Computed values

CrFKO3 [P1] by DD-r²SCANH -> calculated electronic band gap 6.68 eV
Ge4K8O17Zn4 [P21] by DD-RSH-CAM with r²SCAN's spin-orbit coupling -> calculated electronic band gap 7.06 eV
Ag2O3Zr [C2/m] by DFT-HSE06 -> calculated electronic band gap 2.78 eV
F3K3NbO3Tl [P4mm] by DD-r²SCANH with spin-orbit coupling -> calculated electronic band gap 4.52 eV
CaO24RuS6Sn2 [R3] by r²SCANh -> calculated electronic band gap 1.63 eV
MgO6Ta2 [P-31m] by DD-RSH-CAM with spin-orbit coupling -> calculated electronic band gap 6.42 eV [experiment: MgO6Ta2 (P42/mnm): band gap 4.28 eV (absorption edge in optical transmission)]
CaO2Sr [R-3m] by G0W0 with spin-orbit coupling -> calculated electronic band gap 5.87 eV
TlBi5B10O24 [Pm] by HSE06+D3 -> calculated electronic band gap 3.21 eV
La3NdO6 [Ia-3] by DFT-HSE06 (remark: 4f levels left out) -> calculated electronic band gap 4.72 eV
Ba3I2O5Sc2 [I4/mmm] by DFT-HSE06 -> calculated electronic band gap 4.97 eV
FeNi3Si8 [Pm-3m] by DFT-r2SCAN -> calculated electronic band gap 0.00 eV
K2Li4O3 [I4/mmm] by GW (G0W0@r²SCAN) -> calculated electronic band gap 5.87 eV